Benchmark for C12H18N8O6 (P-1)

Volume. In the lab it is 9.40 Å³/atom (294 K, diffraction). Calculations give 8.6 Å³/atom with r²SCAN+rVV10.